Calculated properties

When S-site Cl (Cl_S) (next to 3 Mo) in trigonal MoWS2Se2 [P3m1, no. 156] (biaxial ε∥ = -1.5% on (0001), doping level 1/8) is calculated with DFT (r2SCAN) (remark: doubtful), the net spin moment of the cell is 0.126 μB and the largest spin moment on one atom is 0.036 μB. We ran DFT (LDA) on the (10-11) trigonal Ru2Rh surface [P-3m1, no. 164] (film 11.0 angstroms in thickness) and found that its work function is 4.73 eV. We ran DFT (LDA) on Ti-site Sc (Sc_Ti) (site 1 of 2) in orthorhombic Ti4Si3Ge [Cmmm, no. 65] (6.25% Sc doping) and found that its lattice constant a is 7.274 Å, its lattice constant b is 8.309 Å, its lattice constant c is 3.764 Å, its mean distance from the doped site to its 12 nearest neighbours is 2.772 Å and its change in volume per atom is 0.705 %. We ran mBJ on trigonal AlGa2In3N6 [P3m1, no. 156] and found that its computed widest gap near the Fermi level is 1.302 eV and its computed gap between filled and empty levels is 1.302 eV. When a 2D form of rhombohedral GeTiO3 [R-3, no. 148] (layer number N = 1) is calculated with DFT (PBE), the electron affinity is 3.83 eV. When PdPtS2 [Pmm2] is calculated with DFT (PBE), the computed gap between filled and empty levels is 0.000 eV. As measured, YB2C2 (P4/mbm) has a = 5.351, c = 3.561 Å (powder X-ray diffraction). We ran DFT (PBEsol) on tetragonal YB2C2 [P4/mbm, no. 127] and found that its lattice constant a is 5.330 Å, its lattice constant c is 3.510 Å, its density is 4.481 g/cm³, its mean distance to the nearest neighbour is 1.746 Å and its mean distance from Y to its 16 nearest neighbours is 2.686 Å. We ran MACE-MPA-0 (machine-learned potential) on orthorhombic Zn3Mg2O5 [Imm2, no. 44] and found that its energy of formation is -2.05 eV/atom. When a 2D form of rhombohedral BeSiCTe [R3m, no. 160] (thickness of 3 layers) is calculated with r2SCAN+D3(BJ) (remark: doubtful), the work function is 4.90 eV. When Li-site Zn (Zn_Li) in tetragonal GdLiOS [P4/nmm, no. 129] (with 25% zinc and -0.5% equibiaxial strain parallel to (001) in the ordered crystal's frame) is calculated with DFT (PBE) (remark: doubtful), the net spin moment of the cell is 27.25 μB and the largest spin moment on one atom is 6.665 μB. When S-site P (P_S) in tetragonal SrS2 [I4/mcm, no. 140] (1 out of 16) is calculated with DFT (PBEsol) (remark: doubtful), the net spin moment of the cell is 0.110 μB and the largest spin moment on one atom is 0.020 μB. We ran HSEsol on Ca-site La (La_Ca) in cubic CaF2 [Fm-3m, no. 225] (1 out of 8) (remark: doubtful) and found that its net spin moment of the cell is 1 μB and its largest spin moment on one atom is 0.144 μB. We ran DFT (PBEsol) on the (010) surface of fergusonite YNbO4 [C2/c] (5.5 Å film) and found that its surface energy is 1.29 J/m2. When the (11-20) rhombohedral NbTaNa2O6 surface [R-3, no. 148] (film 11.1 angstroms in thickness) is calculated with PBE0@PBE, the computed smallest direct gap is 5.440 eV. When the (11-20) rhombohedral Zn3Cd2S3Se2 surface [R3m, no. 160] (film 3.9 angstroms in thickness) is calculated with DFT (LDA), the mean distance to the nearest neighbour is 2.286 Å, the distance between the film's outermost nuclei is 2.866 Å and the shortest distance between two atoms is 2.214 Å. Measurements on Ti0.8Hf0.2N (alloy, Fm-3m) find a Young's modulus of 447 GPa (film, Berkovich nanoindentation). When HfTi4N5 [Immm] is calculated with PET-MAD-S 1.6 (machine-learned potential), the shear modulus (Hill average) is 147.3 GPa, the Young's modulus (Hill average) is 367.4 GPa, the Poisson's ratio (Hill average) is 0.247, the longitudinal speed of sound in a polycrystal is 7.754 km/s, the transverse speed of sound in a polycrystal is 4.494 km/s and the elastic Debye temperature is 688.8 K. We ran DFT (PBEsol) on a sheet of Mo2ReS5Se and found that its energy of formation is -0.73 eV/atom. In the lab, MoCaBa2O6 (Fm-3m) shows a = 8.376 Å. When double perovskite MoCaBa2O6 is calculated with DFT (PBE), the lattice constant a is 8.456 Å, the density is 5.567 g/cm³, the mean distance to the nearest neighbour is 2.183 Å and the shortest distance between two atoms is 1.935 Å. We ran DFT (PBEsol) on neutral Fe on the Al site (Fe_Al) in L12 Fe3Al (in the iron-rich limit, using a cell of 32 atoms) and found that its defect formation energy is 1.05 eV. We ran DFT (PBEsol) on the (110) tetragonal LiInO surface [P4/mmm, no. 123] (film 10.4 angstroms in thickness) and found that its density of states within about 0.2 eV of the Fermi level is 0.144 states/eV per atom. We ran MACE-MPA-0+D3(BJ) (machine-learned potential) on orthorhombic CdBe3O4 [Amm2, no. 38] and found that its volume is 9.6 Å³/atom. When the (110) tetragonal Au2NaCs surface [P4/mmm, no. 123] (film 5.6 angstroms in thickness) is calculated with DFT (PBEsol), the ionization energy is 3.08 eV. We ran rev-vdW-DF2 on trigonal MoNbTi2N4 [P-3m1, no. 164] and found that its density of states within about 0.4 eV of the Fermi level is 0.592 states/eV per atom. When the (010) surface of Pt3Ge [C2/m] (11.7 Å film) is calculated with DFT (LDA), the work function is 5.60 eV. We ran PET-MAD-S 1.6 (machine-learned potential) on a neutral B interstitial (B_i) in orthorhombic OsB2 [Pmmn, no. 59] (in the osmium-rich limit, using a cell of 24 atoms) and found that its defect formation energy is 3.66 eV. We ran MEAM (force field) on FeCo3 [Fm-3m] and found that its volume is 11.3 Å³/atom. In experiments on bulk Cd2P3I (Cc), the band gap is 1.83 eV. When the (001) monoclinic Cd2P3I surface [C2/c, no. 15] (film 11.1 angstroms in thickness) is calculated with DFT (r2SCAN) (remark: doubtful: the gap is so narrow that the bands may be crossed or inverted), the computed smallest direct gap is 0.214 eV. When the (110) tetragonal TaZrC2 surface [P4/mmm, no. 123] (film 4.6 angstroms in thickness) is calculated with DFT (PBE), the density of states within about 0.2 eV of the Fermi level is 0.314 states/eV per atom. We ran DFT (PBEsol) on Sc-site Mg (Mg_Sc) in tetragonal Sc2YN3 [I4/mmm, no. 139] (1 out of 10) and found that its lattice constant a is 3.273 Å, its lattice constant c is 13.80 Å, its mean distance from the doped site to its 6 nearest neighbours is 2.365 Å and its change in volume per atom is 0.013 %. We ran hybrid DFT (HSE06) on monoclinic GaAl3Cd2Se8 [C2, no. 5] (remark: doubtful: it includes the strain energy of another functional's geometry) and found that its energy of mixing from CdGa2Se4 and CdAl2Se4 in the I-4 structure is 0.191 meV/atom. When tetragonal CaSrPBr [P4/mmm, no. 123] is calculated with DFT (PBEsol), the lattice constant a is 4.325 Å, the lattice constant c is 5.843 Å, the density is 3.625 g/cm³, the mean distance to the nearest neighbour is 2.921 Å and the shortest distance between two atoms is 2.921 Å. We ran PBE+D3(BJ) on neutral Bi on the Te site (Bi_Te) (site 3 of 3) in trigonal BiTe [P-3m1, no. 164] (36-atom simulation cell) (remark: doubtful) and found that its net spin moment of the cell is 0.246 μB and its largest spin moment on one atom is 0.015 μB.